First-principles data

Pt<sub>3</sub>Cd in Pm-3m, cubic, same cell size and shape as Pt<sub>3</sub>Ag by MACE-MPA-0 (machine-learned potential) (remark: without LO-TO splitting) -> highest zone-center phonon 191 cm-1
BaTa<sub>2</sub>O<sub>6</sub> (barium metatantalate) in P-31m, trigonal by DFT (LDA) (remark: without LO-TO splitting) -> highest zone-center phonon 776 cm-1
Mo<sub>5</sub>Nb<sub>3</sub> in P4/mmm, tetragonal by PET-OMAD-S (machine-learned potential) (remark: without LO-TO splitting) -> highest zone-center phonon 254 cm-1
Zr<sub>2</sub>InN in R-3m, rhombohedral by DFT (r2SCAN) (remark: without LO-TO splitting) -> highest zone-center phonon 508 cm-1
Ba<sub>2</sub>Ag<sub>2</sub>Al in Immm, orthorhombic by DFT (r2SCAN) (remark: without LO-TO splitting) -> highest zone-center phonon 219 cm-1
SrMg2N2 in P-3m1, +1% biaxial strain in the (0001) plane by DFT (r2SCAN) (remark: without LO-TO splitting) -> highest zone-center phonon 506 cm-1
RbF2 in I4/mmm, +1% uniaxial strain along [100] by DFT (r2SCAN) (remark: without LO-TO splitting) -> highest zone-center phonon 419 cm-1
InSnSb in P3m1, trigonal, uniaxial strain ε = -1.5% along [0001] by SevenNet-0 (machine-learned potential) (remark: without LO-TO splitting) -> highest zone-center phonon 102 cm-1
Pt<sub>3</sub>S<sub>8</sub> in R-3, rhombohedral by SevenNet-0 (machine-learned potential) (remark: doubtful: it relaxed to a cell whose proportions differ from the given one's by over 8%; without LO-TO splitting) -> highest zone-center phonon 340 cm-1
Li<sub>2</sub>HgSiSe<sub>2</sub>Te<sub>2</sub> in Fmm2, orthorhombic, applied [010]–[100] shear of +1.2% by DFT-PBEsol (remark: without LO-TO splitting) -> highest zone-center phonon 401 cm-1
SiC (carborundum) in Imm2, orthorhombic by DFT (r2SCAN) (remark: without LO-TO splitting) -> highest zone-center phonon 885 cm-1 [experimental value: SiC (3-layer polytype, F-43m): highest zone-centre phonon 795 cm⁻¹ (Raman)]
AlB<sub>5</sub>P<sub>5</sub>As in Pm, monoclinic by DFT (r2SCAN) (remark: without LO-TO splitting) -> highest zone-center phonon 764 cm-1
CsCo<sub>2</sub>P<sub>2</sub> in I4/mmm, tetragonal, uniaxial strain ε = -1.6% along [001] by DFT-PBEsol (remark: without LO-TO splitting) -> highest zone-center phonon 400 cm-1
Mg<sub>6</sub>TiO<sub>8</sub> in Fm-3m, cubic, ε = +1.5% along [001], all other strain components zero by DFT-PBEsol (remark: without LO-TO splitting) -> highest zone-center phonon 645 cm-1
Y2RuCo3 in R-3m by MACE-MPA-0 (machine-learned potential) (remark: without LO-TO splitting) -> highest zone-center phonon 216 cm-1
HfNb3CN3 in Pm-3m by DFT (LDA) (remark: without LO-TO splitting) -> highest zone-center phonon 576 cm-1
Bi<sub>4</sub>Sb<sub>2</sub>S<sub>3</sub> in P-3m1, trigonal by DFT (LDA) (remark: without LO-TO splitting) -> highest zone-center phonon 219 cm-1
Sr<sub>2</sub>Zn<sub>2</sub>BiSbF<sub>2</sub> in P4mm, tetragonal by hybrid DFT (HSE06) (remark: without LO-TO splitting) -> highest zone-center phonon 250 cm-1
chalcopyrite magnesium germanium diphosphide by DFT-PBEsol (remark: without LO-TO splitting) -> highest zone-center phonon 381 cm-1
CaAu2Sn2 in P21/m, on the lattice of BaAu2Sn2 by PET-OMat-S (machine-learned potential) (remark: without LO-TO splitting) -> highest zone-center phonon 141 cm-1
ilmenite-type MgGeO3 in R-3, +1% uniaxial strain along [0001] by DFT-PBEsol (remark: without LO-TO splitting) -> highest zone-center phonon 680 cm-1 [experimental value: unstrained MgGeO3 (R-3): highest zone-centre phonon 719 cm⁻¹ (powder, 293 K, Raman spectroscopy)]
LaPt2In2B in P4/mmm by PET-OMat-S (machine-learned potential) (remark: without LO-TO splitting) -> highest zone-center phonon 337 cm-1
Pb<sub>3</sub>SnS<sub>2</sub>Se<sub>2</sub> in Cmmm, orthorhombic by optPBE-vdW (remark: without LO-TO splitting) -> highest zone-center phonon 207 cm-1
Ag2ZnSiS4 in I-4 by PET-MAD-S 1.6 (machine-learned potential) (remark: without LO-TO splitting) -> highest zone-center phonon 474 cm-1